| Compound | Space group | Theory | Remark | Result | lab value |
|---|---|---|---|---|---|
| MgCu4Si | F-43m | r²SCAN | - | enthalpy of formation 0.0 eV atom⁻¹ | - |
| hexagonal Re2TaP2 | P6_3/mmc, hexagonal | GGA-PBE | - | enthalpy of formation -0.4 eV atom⁻¹ | - |
| K3Mn4F12 | P4/mmm | r2SCAN+U | - | volume per atom 15 Å3/atom | - |
| Tm2TeS2 | Immm | r²SCAN | - | enthalpy of formation -2.2 eV atom⁻¹ | - |
| monoclinic ZrScRbO4 | P2_1/m, monoclinic | r2SCAN+rVV10 | - | bulk modulus 74 GPa | - |
| CsNbCl6 | P63mc | GGA-PBE | - | volume per atom 38 Å3/atom | - |
| orthorhombic PbNdSb3 | Aem2, orthorhombic | r2SCAN+rVV10 | 4f moments left out | magnetic moment per atom 0.0 Bohr magnetons per atom | - |
| Ba2GaGeN | P21/m | r²SCAN | - | magnetic moment per atom 0.0 Bohr magnetons per atom | - |
| orthorhombic AcSbTe | Pnma, orthorhombic | r2SCAN+rVV10 | - | crystallographic density D_x 7.73 g/cc; atomization energy per atom 4.55 eV atom⁻¹; electronic DOS g(E_F) 0.01 per eV per atom | - |
| tetragonal U2KO6 | P4/nmm, tetragonal | r2SCAN+U | - | volume per atom 17 Å3/atom | - |
| MnReCl6 | R3 | r2SCAN+U | - | enthalpy of formation -1.1 eV atom⁻¹ | - |
| tetragonal HfCu2Li2S4 | P-42m, tetragonal | GGA-PBE | - | crystallographic density D_x 4.00 g/cc; atomization energy per atom 4.22 eV atom⁻¹ | - |
| Fr2CsScBr6 | Fm-3m | r2SCAN+rVV10 | - | crystallographic density D_x 4.35 g/cc; E_hull (compound itself excluded from the hull) 61 meV atom⁻¹ | - |
| CuCoMnF6 | C2 | r2SCAN+U | - | magnetic moment per atom 0.8 Bohr magnetons per atom | - |
| trigonal KNaTeO3·3H2O | P31c, trigonal | r2SCAN+rVV10 | - | enthalpy of formation -1.3 eV atom⁻¹ | - |
| orthorhombic Be2BaN2 | Pmc2_1, orthorhombic | r2SCAN+rVV10 | - | volume per atom 14 Å3/atom | - |
| orthorhombic NiNa3O4 | Pmn2_1, orthorhombic | r2SCAN+U | - | magnetic moment per atom 0.6 Bohr magnetons per atom | - |
| ZrTiO4 | P6422 | GGA-PBE | - | magnetic moment per atom 0.0 Bohr magnetons per atom | - |
| KTl2GaF6 | R-3 | GGA-PBEsol | - | enthalpy of formation -2.4 eV atom⁻¹ | - |
| tetragonal MnCaSi | P4/nmm, tetragonal | r²SCAN | - | maximum local magnetic moment 3.75 μB; saturation magnetization 0.00 T; energy of the lowest non-ferromagnetic order relative to the ferromagnetic state -297.1 meV per magnetic atom | ordered moment 2.84 μB (powder, for Mn, neutron diffraction) |
| K2NaBiF6 | Fm-3m | HSE | - | calculated VBM–CBM gap 6.2 eV | - |
| BeB2H2 | P-3m1 | GGA-PBE | - | magnetic moment per atom 0.0 Bohr magnetons per atom | - |
| cubic ordered KNa1.5Li0.5Bi | Pn-3m, cubic | GGA-PBE | - | volume per atom 30 Å3/atom | - |
| Cs2FeGeSe4 | C2 | r²SCAN | - | maximum local magnetic moment 3.36 μB; saturation magnetization 0.00 T; energy of the lowest non-ferromagnetic order relative to the ferromagnetic state -2 meV per magnetic atom | - |